MACE-MPA-0 (machine-learned potential) run on SnTiCa2PN3 (Pm) (remark: without LO-TO splitting) finished: highest phonon wavenumber at q = 0 (without LO–TO splitting) = 578 cm^-1
r²SCAN+D3(BJ)-ATM run on γ-lithium orthophosphate, under biaxial strain of +2% in the (010) plane finished: mean atomic volume = 10 Å3/atom [experiment: unstrained Li3PO4 (Pnma): volume 9.89 Å³/atom (diffraction)]